Computed values

Crystal & Symmetry & System & measured & Theory & Remark & Result \\
\hline
monoclinic tungstic oxide & P2$_1$/c, monoclinic & Va$_\text{O}^{0}$ center (site 1 of 6), 32-atom cell & undoped WO3 (P21/c): band gap = 2.8 eV (approximate) & r2SCAN & doubtful: the moment doesn't fit the electron count, so bands are partly filled on this k-mesh & calculated widest band gap in the vicinity of the Fermi level 1.011 eV; calculated gap between the highest occupied and lowest unoccupied levels 0.000 eV \\
In2AlP2As & P3m1 & - & - & HSE06 & - & calculated widest band gap in the vicinity of the Fermi level 1.274 eV; calculated gap between the highest occupied and lowest unoccupied levels 1.274 eV \\
MoSSe & P-6m2 & - & MoSSe (P3m1): optical gap = 1.68 eV (film, 1 layer, photoluminescence) & PBEsol0 & - & calculated widest band gap in the vicinity of the Fermi level 1.914 eV; calculated gap between the highest occupied and lowest unoccupied levels 1.914 eV \\
NaGaSi$_2$O$_6$ clinopyroxene & - & - & - & HSE06@PBE & - & calculated widest band gap in the vicinity of the Fermi level 5.948 eV; calculated gap between the highest occupied and lowest unoccupied levels 5.948 eV \\
MgZnO2 & P-4m2 & - & MgZnO2 (alloy, P63mc): band gap = 4.5 eV (film) & PBE0@PBE & - & calculated widest band gap in the vicinity of the Fermi level 4.492 eV; calculated gap between the highest occupied and lowest unoccupied levels 4.492 eV \\
K2TaNbO6 & C2 & Cl substituting for O (site 1 of 5), 1 in 18 & undoped KTa0.5Nb0.5O3 (alloy): band gap = 3.6 eV & mBJ & doubtful: the cells may differ in a second way, such as a distortion that only some of them made, so their differences needn't come from the stated change & calculated widest band gap in the vicinity of the Fermi level 2.811 eV; calculated gap between the highest occupied and lowest unoccupied levels 0.000 eV \\
α-trisilicon tetranitride & - & C$_\text{N}$ center (site 2 of 4), 1 in 16 & undoped Si3N4 (P31c): optical gap = 5.6 eV (powder, diffuse reflectance edge) & HSE06 & doubtful: the run may have ended in a false, metastable or unconverged electronic or spin state & calculated widest band gap in the vicinity of the Fermi level 3.786 eV; calculated gap between the highest occupied and lowest unoccupied levels 0.000 eV; total spin moment per cell 0.000 Bohr magnetons; largest single-site spin moment (m$_{max}$) 0.000 Bohr magnetons \\
Mg1 O6 Zn5 & Cm, monoclinic & Ag$_\text{Zn}$ center (site 5 of 5), 1 in 15 & - & r2SCAN & - & calculated widest band gap in the vicinity of the Fermi level 1.190 eV; calculated gap between the highest occupied and lowest unoccupied levels 0.000 eV \\
disodium molybdate & Fd$\bar{3}$m, cubic & Va$_\text{O}^{0}$ center, 28-atom cell & undoped Na2MoO4 (Fd-3m): optical gap = 4.57 eV (absorption edge from [F(R)hv]^2 plot, UV-Vis diffuse reflectance) & HSE06@PBE & - & calculated widest band gap in the vicinity of the Fermi level 3.241 eV; calculated gap between the highest occupied and lowest unoccupied levels 2.766 eV \\
wurtzite boron monophosphide & - & - & BP (F-43m): band gap = 2.0 eV (298 K) & PBE+D3 & - & calculated widest band gap in the vicinity of the Fermi level 1.142 eV; calculated gap between the highest occupied and lowest unoccupied levels 1.142 eV \\
macedonite (lead titanium oxide) & - & H$_\text{O}$ center (next to 1 Ti), 16.7% H & - & WC & doubtful: the moment doesn't fit the electron count, so bands are partly filled on this k-mesh & calculated widest band gap in the vicinity of the Fermi level 1.232 eV; calculated gap between the highest occupied and lowest unoccupied levels 0.000 eV \\
delafossite CuInO2 & R-3m & Hg substituting for In, 1 in 7 & - & HSE06 & - & calculated widest band gap in the vicinity of the Fermi level 0.928 eV; calculated gap between the highest occupied and lowest unoccupied levels 0.000 eV; total spin moment per cell 1 Bohr magnetons; largest single-site spin moment (m$_{max}$) 0.184 Bohr magnetons \\
Al1 Ga1 In1 P3 & P3m1, trigonal & Sc$_\text{In}$ center, 1 in 4 & - & B3LYP & - & calculated widest band gap in the vicinity of the Fermi level 2.705 eV; calculated gap between the highest occupied and lowest unoccupied levels 2.705 eV \\
Ga1 In3 Se4 & P3m1, trigonal & - & - & HSE06 & - & calculated widest band gap in the vicinity of the Fermi level 1.181 eV; calculated gap between the highest occupied and lowest unoccupied levels 1.181 eV \\
Hf2 S6 Sn1 & - & freestanding sheet & - & HSE06@PBE & - & calculated widest band gap in the vicinity of the Fermi level 2.053 eV; calculated gap between the highest occupied and lowest unoccupied levels 2.053 eV \\
Ge1 Si1 & P3m1, trigonal & Sb$_\text{Si}$ center (site 2 of 6), 1 in 18 & Si0.5Ge0.5 (alloy, amorphous): optical gap = 1.43 eV (film, hydrogenated a-Si,Ge:H, about 50 at.% Ge, magnetron sputtered, Tauc plot) & B3LYP & doubtful: the moment doesn't fit the electron count, so bands are partly filled on this k-mesh & calculated widest band gap in the vicinity of the Fermi level 0.951 eV; calculated gap between the highest occupied and lowest unoccupied levels 0.000 eV; total spin moment per cell 0.504 Bohr magnetons; largest single-site spin moment (m$_{max}$) 0.032 Bohr magnetons \\
As1 P1 Si1 Zn1 & Cc, monoclinic & Ge$_\text{Si}$ center, 1 in 8 & - & r2SCAN & - & calculated widest band gap in the vicinity of the Fermi level 1.440 eV; calculated gap between the highest occupied and lowest unoccupied levels 1.440 eV \\
Mo2 Se1 Te3 & P3m1, trigonal & Va$_\text{Te}^{0}$ center (site 1 of 3), 24-atom cell & - & B3LYP & - & calculated widest band gap in the vicinity of the Fermi level 1.087 eV; calculated gap between the highest occupied and lowest unoccupied levels 1.087 eV \\
GaAl6P7 & Cm & neutral P vacancy (site 1 of 7), 42-atom cell & - & LDA & doubtful: the moment doesn't fit the electron count, so bands are partly filled on this k-mesh & calculated widest band gap in the vicinity of the Fermi level 1.335 eV; calculated gap between the highest occupied and lowest unoccupied levels 0.000 eV \\
Lu1 O7 Sc1 Si2 & C2, monoclinic & Va$_\text{O}^{0}$ center (site 1 of 4), 33-atom cell & - & HSE06 & - & calculated widest band gap in the vicinity of the Fermi level 4.236 eV; calculated gap between the highest occupied and lowest unoccupied levels 4.236 eV \\
molybdenum(IV) sulfide & - & I$_\text{S}$ center in a sheet, 12.5% I & - & PBE & - & calculated widest band gap in the vicinity of the Fermi level 1.077 eV; calculated gap between the highest occupied and lowest unoccupied levels 0.000 eV \\
CdI2-type MgBr2 & P-3m1 & Se substituting for Br, under -0.5% of biaxial strain in the (0001) plane, 1 in 18 & undoped MgBr2 (P-3m1): band gap = 8.2 eV & PBE+D3(BJ) & - & calculated widest band gap in the vicinity of the Fermi level 3.443 eV; calculated gap between the highest occupied and lowest unoccupied levels 0.446 eV \\
Ge2 N4 Si1 & Pm, monoclinic & - & - & SCAN & - & calculated widest band gap in the vicinity of the Fermi level 3.628 eV; calculated gap between the highest occupied and lowest unoccupied levels 3.628 eV \\
Nb1 O5 Sb1 & Cc, monoclinic & Va$_\text{O}^{0}$ center (next to 2 Sb), 28-atom cell & - & HSE06@PBE & - & calculated widest band gap in the vicinity of the Fermi level 2.640 eV; calculated gap between the highest occupied and lowest unoccupied levels 2.640 eV \\
titanium(IV) oxide-II & Pbcn, orthorhombic & N$_\text{O}$ center, 1 in 16 & TiO2 (Pbcn): band gap = 3.18 eV (powder, nanostructure, valence-loss EELS and UV-VIS diffuse reflectance) & PBE & - & calculated widest band gap in the vicinity of the Fermi level 1.345 eV; calculated gap between the highest occupied and lowest unoccupied levels 0.892 eV \\
Nb1 O5 Ta1 & C2/m, monoclinic & Nb$_\text{Ta}^{0}$ center, 28-atom cell & - & PBEsol & - & calculated widest band gap in the vicinity of the Fermi level 1.550 eV; calculated gap between the highest occupied and lowest unoccupied levels 1.550 eV \\
Al3B2P5 & Cm & S substituting for P (next to 1 Al and 3 B), 1 in 15 & - & PBEsol & doubtful: the moment doesn't fit the electron count, so bands are partly filled on this k-mesh & calculated widest band gap in the vicinity of the Fermi level 0.499 eV; calculated gap between the highest occupied and lowest unoccupied levels 0.000 eV \\
cadmium zirconate & R3c, rhombohedral & Hf$_\text{Zr}$ center, 1 in 6 & - & LDA & - & calculated widest band gap in the vicinity of the Fermi level 2.489 eV; calculated gap between the highest occupied and lowest unoccupied levels 2.489 eV \\
Cs3 F4 Rb1 & Pm$\bar{3}$m, cubic & Va$_\text{F}^{0}$ center (next to 4 Cs and 2 Rb), 32-atom cell & - & r2SCAN & - & calculated widest band gap in the vicinity of the Fermi level 4.821 eV; calculated gap between the highest occupied and lowest unoccupied levels 0.576 eV \\
Al5 Ga1 N6 & P31m, trigonal & - & - & r2SCAN & - & calculated widest band gap in the vicinity of the Fermi level 4.431 eV; calculated gap between the highest occupied and lowest unoccupied levels 4.431 eV \\
2H-silver indium oxide & P6$_3$/mmc, hexagonal & - & AgInO2 (R-3m): optical gap = 2.1 eV (from a Tauc plot, at an unstated temperature, by diffuse reflectance, on a powder) & SCAN & - & calculated widest band gap in the vicinity of the Fermi level 0.542 eV; calculated gap between the highest occupied and lowest unoccupied levels 0.542 eV \\
Al2 In1 O6 Sc1 & R3, rhombohedral & - & - & LDA & - & calculated widest band gap in the vicinity of the Fermi level 3.388 eV; calculated gap between the highest occupied and lowest unoccupied levels 3.388 eV \\